First-principles data

Calculations on ordered Hg0.5Zn0.5Se0.5S0.5 (space group R3m) with DFT-HSE06 yield a lattice thermal conductivity κ_a at 300 K (Boltzmann transport, HSE06 hybrid functional) of 3.79 W/m-K, a κ_lat along the b axis at 300 K from the phonon Boltzmann equation in HSE06 of 3.79 W/m-K, a κ_L,c (300 K, BTE, HSE06) of 2.95 W/m-K, a κ-weighted median phonon MFP (HSE06, BTE, 300 K) of 47.4 nm, an average isotopically pure lattice thermal conductivity at 300 K (BTE, HSE06) of 3.56 W/m-K and a fraction of the scattering of heat-carrying phonons arising from four-phonon (4ph) processes in an HSE06 Boltzmann transport calculation at 300 K of 26.0 %.

Calculations on BaHgO2 (space group R-3m) with DFT-HSE06 yield a lattice thermal conductivity κ_a at 300 K (Boltzmann transport, HSE06 hybrid functional) of 5.68 W/m-K, a κ_lat along the b axis at 300 K from the phonon Boltzmann equation in HSE06 of 5.68 W/m-K, a κ_L,c (300 K, BTE, HSE06) of 9.89 W/m-K, a κ-weighted median phonon MFP (HSE06, BTE, 300 K) of 78.0 nm, an average isotopically pure lattice thermal conductivity at 300 K (BTE, HSE06) of 7.12 W/m-K and a fraction of the scattering of heat-carrying phonons arising from four-phonon (4ph) processes in an HSE06 Boltzmann transport calculation at 300 K of 11.3 %.

Calculations on RbGeB3O7 (space group Pna2_1) with DFT-HSE06 yield a lattice thermal conductivity κ_a at 300 K (Boltzmann transport, HSE06 hybrid functional) of 1.38 W/m-K, a κ_lat along the b axis at 300 K from the phonon Boltzmann equation in HSE06 of 1.03 W/m-K, a κ_L,c (300 K, BTE, HSE06) of 1.50 W/m-K, a κ-weighted median phonon MFP (HSE06, BTE, 300 K) of 20.5 nm, an average isotopically pure lattice thermal conductivity at 300 K (BTE, HSE06) of 1.33 W/m-K and a fraction of the scattering of heat-carrying phonons arising from four-phonon (4ph) processes in an HSE06 Boltzmann transport calculation at 300 K of 19.4 %.

With DFT-HSE06, we obtain for CrSnAsO6 (space group P42nm) (remark: without scattering by spins) a lattice thermal conductivity κ_a at 300 K (Boltzmann transport, HSE06 hybrid functional) of 27.69 W/m-K, a κ_lat along the b axis at 300 K from the phonon Boltzmann equation in HSE06 of 27.69 W/m-K, a κ_L,c (300 K, BTE, HSE06) of 33.07 W/m-K, an average isotopically pure lattice thermal conductivity at 300 K (BTE, HSE06) of 30.52 W/m-K and a largest eigenvalue of the κ_l tensor at 300 K (HSE06 + BTE) of 33.07 W/m-K.

With DFT-HSE06, we obtain for schafarzikite-type MnSb2O4 (remark: without scattering by spins) a lattice thermal conductivity κ_a at 300 K (Boltzmann transport, HSE06 hybrid functional) of 1.95 W/m-K, a κ_lat along the b axis at 300 K from the phonon Boltzmann equation in HSE06 of 1.95 W/m-K, a κ_L,c (300 K, BTE, HSE06) of 3.21 W/m-K, an average isotopically pure lattice thermal conductivity at 300 K (BTE, HSE06) of 2.38 W/m-K and a largest eigenvalue of the κ_l tensor at 300 K (HSE06 + BTE) of 3.21 W/m-K.

With DFT-HSE06, we obtain for barium nickel tungstate (space group Fm-3m) (remark: without scattering by spins) a lattice thermal conductivity κ_a at 300 K (Boltzmann transport, HSE06 hybrid functional) of 5.59 W/m-K, a κ_lat along the b axis at 300 K from the phonon Boltzmann equation in HSE06 of 5.59 W/m-K, a κ_L,c (300 K, BTE, HSE06) of 5.59 W/m-K, an average isotopically pure lattice thermal conductivity at 300 K (BTE, HSE06) of 5.64 W/m-K and a largest eigenvalue of the κ_l tensor at 300 K (HSE06 + BTE) of 5.59 W/m-K.

Calculations on BiRhS (space group P213) with DFT-HSE06 yield a lattice thermal conductivity κ_a at 300 K (Boltzmann transport, HSE06 hybrid functional) of 30.02 W/m-K, a κ_lat along the b axis at 300 K from the phonon Boltzmann equation in HSE06 of 30.02 W/m-K, a κ_L,c (300 K, BTE, HSE06) of 30.02 W/m-K, a κ-weighted median phonon MFP (HSE06, BTE, 300 K) of 474.5 nm, an average isotopically pure lattice thermal conductivity at 300 K (BTE, HSE06) of 30.07 W/m-K and a fraction of the scattering of heat-carrying phonons arising from four-phonon (4ph) processes in an HSE06 Boltzmann transport calculation at 300 K of 5.6 %.

With DFT-HSE06, we obtain for ZnBe2Te3 (space group Cc) a lattice thermal conductivity κ_a at 300 K (Boltzmann transport, HSE06 hybrid functional) of 18.78 W/m-K, a κ_lat along the b axis at 300 K from the phonon Boltzmann equation in HSE06 of 16.85 W/m-K, a κ_L,c (300 K, BTE, HSE06) of 18.41 W/m-K, a κ-weighted median phonon MFP (HSE06, BTE, 300 K) of 226.0 nm, an average isotopically pure lattice thermal conductivity at 300 K (BTE, HSE06) of 19.50 W/m-K and a fraction of the scattering of heat-carrying phonons arising from four-phonon (4ph) processes in an HSE06 Boltzmann transport calculation at 300 K of 7.4 %.

With DFT-HSE06, we obtain for Y2HfO5 (space group Cmcm) a lattice thermal conductivity κ_a at 300 K (Boltzmann transport, HSE06 hybrid functional) of 11.96 W/m-K, a κ_lat along the b axis at 300 K from the phonon Boltzmann equation in HSE06 of 8.10 W/m-K, a κ_L,c (300 K, BTE, HSE06) of 12.79 W/m-K, a κ-weighted median phonon MFP (HSE06, BTE, 300 K) of 61.9 nm, an average isotopically pure lattice thermal conductivity at 300 K (BTE, HSE06) of 10.97 W/m-K and a fraction of the scattering of heat-carrying phonons arising from four-phonon (4ph) processes in an HSE06 Boltzmann transport calculation at 300 K of 4.8 %.

With DFT-HSE06, we obtain for GePN3 (space group P21) a lattice thermal conductivity κ_a at 300 K (Boltzmann transport, HSE06 hybrid functional) of 56.66 W/m-K, a κ_lat along the b axis at 300 K from the phonon Boltzmann equation in HSE06 of 65.83 W/m-K, a κ_L,c (300 K, BTE, HSE06) of 52.75 W/m-K, a κ-weighted median phonon MFP (HSE06, BTE, 300 K) of 390.5 nm, an average isotopically pure lattice thermal conductivity at 300 K (BTE, HSE06) of 60.84 W/m-K and a fraction of the scattering of heat-carrying phonons arising from four-phonon (4ph) processes in an HSE06 Boltzmann transport calculation at 300 K of 3.3 %.

Calculations on HgTa2O6 (space group Pbcn) with DFT-HSE06 yield a lattice thermal conductivity κ_a at 300 K (Boltzmann transport, HSE06 hybrid functional) of 2.93 W/m-K, a κ_lat along the b axis at 300 K from the phonon Boltzmann equation in HSE06 of 1.98 W/m-K, a κ_L,c (300 K, BTE, HSE06) of 2.92 W/m-K, a κ-weighted median phonon MFP (HSE06, BTE, 300 K) of 11.4 nm, an average isotopically pure lattice thermal conductivity at 300 K (BTE, HSE06) of 2.63 W/m-K and a fraction of the scattering of heat-carrying phonons arising from four-phonon (4ph) processes in an HSE06 Boltzmann transport calculation at 300 K of 10.6 %.

Calculations on Ca4PtO6 (space group R-3c) with DFT-HSE06 yield a lattice thermal conductivity κ_a at 300 K (Boltzmann transport, HSE06 hybrid functional) of 3.07 W/m-K, a κ_lat along the b axis at 300 K from the phonon Boltzmann equation in HSE06 of 3.07 W/m-K, a κ_L,c (300 K, BTE, HSE06) of 4.95 W/m-K, a κ-weighted median phonon MFP (HSE06, BTE, 300 K) of 13.9 nm, an average isotopically pure lattice thermal conductivity at 300 K (BTE, HSE06) of 3.71 W/m-K and a fraction of the scattering of heat-carrying phonons arising from four-phonon (4ph) processes in an HSE06 Boltzmann transport calculation at 300 K of 9.3 %.

Calculations on CdInSbTe (space group R3m) with DFT-HSE06 yield a lattice thermal conductivity κ_a at 300 K (Boltzmann transport, HSE06 hybrid functional) of 6.72 W/m-K, a κ_lat along the b axis at 300 K from the phonon Boltzmann equation in HSE06 of 6.72 W/m-K, a κ_L,c (300 K, BTE, HSE06) of 6.19 W/m-K, a κ-weighted median phonon MFP (HSE06, BTE, 300 K) of 138.6 nm, an average isotopically pure lattice thermal conductivity at 300 K (BTE, HSE06) of 6.61 W/m-K and a fraction of the scattering of heat-carrying phonons arising from four-phonon (4ph) processes in an HSE06 Boltzmann transport calculation at 300 K of 18.6 %.

Calculations on Rb2Sc4O7 (space group P-31m) with DFT-HSE06 yield a lattice thermal conductivity κ_a at 300 K (Boltzmann transport, HSE06 hybrid functional) of 3.12 W/m-K, a κ_lat along the b axis at 300 K from the phonon Boltzmann equation in HSE06 of 3.12 W/m-K, a κ_L,c (300 K, BTE, HSE06) of 2.99 W/m-K, a κ-weighted median phonon MFP (HSE06, BTE, 300 K) of 3.8 nm, an average isotopically pure lattice thermal conductivity at 300 K (BTE, HSE06) of 3.08 W/m-K and a fraction of the scattering of heat-carrying phonons arising from four-phonon (4ph) processes in an HSE06 Boltzmann transport calculation at 300 K of 10.5 %.

With DFT-HSE06, we obtain for Sr2Mn2O5 (space group Pbam) (remark: without scattering by spins) a lattice thermal conductivity κ_a at 300 K (Boltzmann transport, HSE06 hybrid functional) of 4.33 W/m-K, a κ_lat along the b axis at 300 K from the phonon Boltzmann equation in HSE06 of 4.01 W/m-K, a κ_L,c (300 K, BTE, HSE06) of 6.24 W/m-K, an average isotopically pure lattice thermal conductivity at 300 K (BTE, HSE06) of 4.88 W/m-K and a largest eigenvalue of the κ_l tensor at 300 K (HSE06 + BTE) of 6.24 W/m-K.

With DFT-HSE06, we obtain for CuAl3As2Se2 (space group P-4m2) a lattice thermal conductivity κ_a at 300 K (Boltzmann transport, HSE06 hybrid functional) of 11.51 W/m-K, a κ_lat along the b axis at 300 K from the phonon Boltzmann equation in HSE06 of 11.51 W/m-K, a κ_L,c (300 K, BTE, HSE06) of 5.21 W/m-K, a κ-weighted median phonon MFP (HSE06, BTE, 300 K) of 97.7 nm, an average isotopically pure lattice thermal conductivity at 300 K (BTE, HSE06) of 9.53 W/m-K and a fraction of the scattering of heat-carrying phonons arising from four-phonon (4ph) processes in an HSE06 Boltzmann transport calculation at 300 K of 14.6 %.

With DFT-HSE06, we obtain for triclinic ruthenium tetraphosphide a lattice thermal conductivity κ_a at 300 K (Boltzmann transport, HSE06 hybrid functional) of 37.51 W/m-K, a κ_lat along the b axis at 300 K from the phonon Boltzmann equation in HSE06 of 36.98 W/m-K, a κ_L,c (300 K, BTE, HSE06) of 35.57 W/m-K, a κ-weighted median phonon MFP (HSE06, BTE, 300 K) of 164.0 nm, an average isotopically pure lattice thermal conductivity at 300 K (BTE, HSE06) of 38.29 W/m-K and a fraction of the scattering of heat-carrying phonons arising from four-phonon (4ph) processes in an HSE06 Boltzmann transport calculation at 300 K of 1.4 %.

Calculations on CaAlSiO4F (space group C2/c) with DFT-HSE06 yield a lattice thermal conductivity κ_a at 300 K (Boltzmann transport, HSE06 hybrid functional) of 7.77 W/m-K, a κ_lat along the b axis at 300 K from the phonon Boltzmann equation in HSE06 of 6.88 W/m-K, a κ_L,c (300 K, BTE, HSE06) of 5.55 W/m-K, a κ-weighted median phonon MFP (HSE06, BTE, 300 K) of 15.8 nm, an average isotopically pure lattice thermal conductivity at 300 K (BTE, HSE06) of 7.12 W/m-K and a fraction of the scattering of heat-carrying phonons arising from four-phonon (4ph) processes in an HSE06 Boltzmann transport calculation at 300 K of 8.6 %.

With HSE06+D3, we obtain for InAsTe3 (space group P2_1/m) (remark: without scattering by electrons, k-mesh untested) a lattice thermal conductivity κ_a at 300 K (Boltzmann transport, HSE06 hybrid functional) of 1.61 W/m-K, a κ_lat along the b axis at 300 K from the phonon Boltzmann equation in HSE06 of 2.08 W/m-K, a κ_L,c (300 K, BTE, HSE06) of 0.79 W/m-K, a largest eigenvalue of the κ_l tensor at 300 K (HSE06 + BTE) of 2.08 W/m-K and an average isotopically pure lattice thermal conductivity at 300 K (BTE, HSE06) of 1.50 W/m-K.

Calculations on Li2Mg3Si2 (space group R3m) with DFT-HSE06 yield a lattice thermal conductivity κ_a at 300 K (Boltzmann transport, HSE06 hybrid functional) of 3.12 W/m-K, a κ_lat along the b axis at 300 K from the phonon Boltzmann equation in HSE06 of 3.12 W/m-K, a κ_L,c (300 K, BTE, HSE06) of 3.41 W/m-K, a κ-weighted median phonon MFP (HSE06, BTE, 300 K) of 23.5 nm, an average isotopically pure lattice thermal conductivity at 300 K (BTE, HSE06) of 3.25 W/m-K and a fraction of the scattering of heat-carrying phonons arising from four-phonon (4ph) processes in an HSE06 Boltzmann transport calculation at 300 K of 8.7 %.

With DFT-HSE06, we obtain for orthorhombic perovskite neodymium scandium oxide a lattice thermal conductivity κ_a at 300 K (Boltzmann transport, HSE06 hybrid functional) of 4.69 W/m-K, a κ_lat along the b axis at 300 K from the phonon Boltzmann equation in HSE06 of 4.70 W/m-K, a κ_L,c (300 K, BTE, HSE06) of 5.51 W/m-K, a κ-weighted median phonon MFP (HSE06, BTE, 300 K) of 72.5 nm, an average isotopically pure lattice thermal conductivity at 300 K (BTE, HSE06) of 5.00 W/m-K and a fraction of the scattering of heat-carrying phonons arising from four-phonon (4ph) processes in an HSE06 Boltzmann transport calculation at 300 K of 9.8 %.

With DFT-HSE06, we obtain for ZnInAsSe (space group R3m) a lattice thermal conductivity κ_a at 300 K (Boltzmann transport, HSE06 hybrid functional) of 9.38 W/m-K, a κ_lat along the b axis at 300 K from the phonon Boltzmann equation in HSE06 of 9.38 W/m-K, a κ_L,c (300 K, BTE, HSE06) of 9.79 W/m-K, a κ-weighted median phonon MFP (HSE06, BTE, 300 K) of 109.3 nm, an average isotopically pure lattice thermal conductivity at 300 K (BTE, HSE06) of 9.64 W/m-K and a fraction of the scattering of heat-carrying phonons arising from four-phonon (4ph) processes in an HSE06 Boltzmann transport calculation at 300 K of 13.0 %.

Calculations on KLa2NbO6 (space group C2/m) with DFT-HSE06 yield a lattice thermal conductivity κ_a at 300 K (Boltzmann transport, HSE06 hybrid functional) of 3.41 W/m-K, a κ_lat along the b axis at 300 K from the phonon Boltzmann equation in HSE06 of 4.08 W/m-K, a κ_L,c (300 K, BTE, HSE06) of 2.63 W/m-K, a κ-weighted median phonon MFP (HSE06, BTE, 300 K) of 27.4 nm, an average isotopically pure lattice thermal conductivity at 300 K (BTE, HSE06) of 3.35 W/m-K and a fraction of the scattering of heat-carrying phonons arising from four-phonon (4ph) processes in an HSE06 Boltzmann transport calculation at 300 K of 4.5 %.

Calculations on alpha-zirconium sulphate with DFT-HSE06 yield a lattice thermal conductivity κ_a at 300 K (Boltzmann transport, HSE06 hybrid functional) of 1.27 W/m-K, a κ_lat along the b axis at 300 K from the phonon Boltzmann equation in HSE06 of 1.57 W/m-K, a κ_L,c (300 K, BTE, HSE06) of 1.13 W/m-K, a κ-weighted median phonon MFP (HSE06, BTE, 300 K) of 2.5 nm, an average isotopically pure lattice thermal conductivity at 300 K (BTE, HSE06) of 1.34 W/m-K and a fraction of the scattering of heat-carrying phonons arising from four-phonon (4ph) processes in an HSE06 Boltzmann transport calculation at 300 K of 34.1 %.

Calculations on chalcopyrite copper gallium ditelluride (space group I-42d) with DFT-HSE06 yield a lattice thermal conductivity κ_a at 300 K (Boltzmann transport, HSE06 hybrid functional) of 9.77 W/m-K, a κ_lat along the b axis at 300 K from the phonon Boltzmann equation in HSE06 of 9.77 W/m-K, a κ_L,c (300 K, BTE, HSE06) of 10.29 W/m-K, a κ-weighted median phonon MFP (HSE06, BTE, 300 K) of 161.0 nm, an average isotopically pure lattice thermal conductivity at 300 K (BTE, HSE06) of 10.12 W/m-K and a fraction of the scattering of heat-carrying phonons arising from four-phonon (4ph) processes in an HSE06 Boltzmann transport calculation at 300 K of 15.0 %. As measured, it has a thermal conductivity of 0.064 W/(cm K) (chalcopyrite).

Calculations on Ba6ZrO8 (space group Fm-3m) with DFT-HSE06 yield a lattice thermal conductivity κ_a at 300 K (Boltzmann transport, HSE06 hybrid functional) of 1.67 W/m-K, a κ_lat along the b axis at 300 K from the phonon Boltzmann equation in HSE06 of 1.67 W/m-K, a κ_L,c (300 K, BTE, HSE06) of 1.67 W/m-K, a κ-weighted median phonon MFP (HSE06, BTE, 300 K) of 5.0 nm, an average isotopically pure lattice thermal conductivity at 300 K (BTE, HSE06) of 1.68 W/m-K and a fraction of the scattering of heat-carrying phonons arising from four-phonon (4ph) processes in an HSE06 Boltzmann transport calculation at 300 K of 16.1 %.

Calculations on ordered Mg0.5Zn0.5S (space group P-4m2) with DFT-HSE06 yield a lattice thermal conductivity κ_a at 300 K (Boltzmann transport, HSE06 hybrid functional) of 18.71 W/m-K, a κ_lat along the b axis at 300 K from the phonon Boltzmann equation in HSE06 of 18.71 W/m-K, a κ_L,c (300 K, BTE, HSE06) of 14.93 W/m-K, a κ-weighted median phonon MFP (HSE06, BTE, 300 K) of 90.8 nm, an average isotopically pure lattice thermal conductivity at 300 K (BTE, HSE06) of 18.40 W/m-K and a fraction of the scattering of heat-carrying phonons arising from four-phonon (4ph) processes in an HSE06 Boltzmann transport calculation at 300 K of 9.0 %.

Calculations on Mg2Si5N8 (space group Cc) with DFT-HSE06 yield a lattice thermal conductivity κ_a at 300 K (Boltzmann transport, HSE06 hybrid functional) of 11.43 W/m-K, a κ_lat along the b axis at 300 K from the phonon Boltzmann equation in HSE06 of 7.96 W/m-K, a κ_L,c (300 K, BTE, HSE06) of 13.31 W/m-K, a κ-weighted median phonon MFP (HSE06, BTE, 300 K) of 189.0 nm, an average isotopically pure lattice thermal conductivity at 300 K (BTE, HSE06) of 10.71 W/m-K and a fraction of the scattering of heat-carrying phonons arising from four-phonon (4ph) processes in an HSE06 Boltzmann transport calculation at 300 K of 8.3 %.

Calculations on SrCu2O2 (space group I4_1/amd) with DFT-HSE06 yield a lattice thermal conductivity κ_a at 300 K (Boltzmann transport, HSE06 hybrid functional) of 2.21 W/m-K, a κ_lat along the b axis at 300 K from the phonon Boltzmann equation in HSE06 of 2.21 W/m-K, a κ_L,c (300 K, BTE, HSE06) of 2.43 W/m-K, a κ-weighted median phonon MFP (HSE06, BTE, 300 K) of 11.0 nm, an average isotopically pure lattice thermal conductivity at 300 K (BTE, HSE06) of 2.29 W/m-K and a fraction of the scattering of heat-carrying phonons arising from four-phonon (4ph) processes in an HSE06 Boltzmann transport calculation at 300 K of 20.5 %.

Calculations on Cu3AsS4 (space group Pmn21) with DFT-HSE06 yield a lattice thermal conductivity κ_a at 300 K (Boltzmann transport, HSE06 hybrid functional) of 3.57 W/m-K, a κ_lat along the b axis at 300 K from the phonon Boltzmann equation in HSE06 of 3.42 W/m-K, a κ_L,c (300 K, BTE, HSE06) of 4.35 W/m-K, a κ-weighted median phonon MFP (HSE06, BTE, 300 K) of 93.2 nm, an average isotopically pure lattice thermal conductivity at 300 K (BTE, HSE06) of 3.79 W/m-K and a fraction of the scattering of heat-carrying phonons arising from four-phonon (4ph) processes in an HSE06 Boltzmann transport calculation at 300 K of 13.2 %. Experimentally, it has a thermal conductivity of 3.02 W/(m K) (300 K) and a thermal conductivity of 3.02 W/(m K) (enargite).

With DFT-HSE06, we obtain for BeSnAsP (space group Cc) a lattice thermal conductivity κ_a at 300 K (Boltzmann transport, HSE06 hybrid functional) of 29.96 W/m-K, a κ_lat along the b axis at 300 K from the phonon Boltzmann equation in HSE06 of 31.53 W/m-K, a κ_L,c (300 K, BTE, HSE06) of 29.33 W/m-K, a κ-weighted median phonon MFP (HSE06, BTE, 300 K) of 517.9 nm, an average isotopically pure lattice thermal conductivity at 300 K (BTE, HSE06) of 33.08 W/m-K and a fraction of the scattering of heat-carrying phonons arising from four-phonon (4ph) processes in an HSE06 Boltzmann transport calculation at 300 K of 5.8 %.

With DFT-HSE06, we obtain for Ca2Ru3O8 (space group C2/m) (remark: without scattering by spins, k-mesh untested) a lattice thermal conductivity κ_a at 300 K (Boltzmann transport, HSE06 hybrid functional) of 8.08 W/m-K, a κ_lat along the b axis at 300 K from the phonon Boltzmann equation in HSE06 of 15.91 W/m-K, a κ_L,c (300 K, BTE, HSE06) of 11.19 W/m-K, an average isotopically pure lattice thermal conductivity at 300 K (BTE, HSE06) of 11.83 W/m-K and a largest eigenvalue of the κ_l tensor at 300 K (HSE06 + BTE) of 15.91 W/m-K.